When monoclinic magnesium metasilicate (C2/m, monoclinic) is calculated with PBE, the volume is 9 Å³/atom. Experimentally, MgSiO3 (Pbca) has a volume of 10.42 Å³/atom (diffraction). When rhombohedral InScGaAlO$_6$ (R3, rhombohedral) (m/n superlattice, m = 2, n = 2) is calculated with PBEsol, the volume is 11 Å³/atom.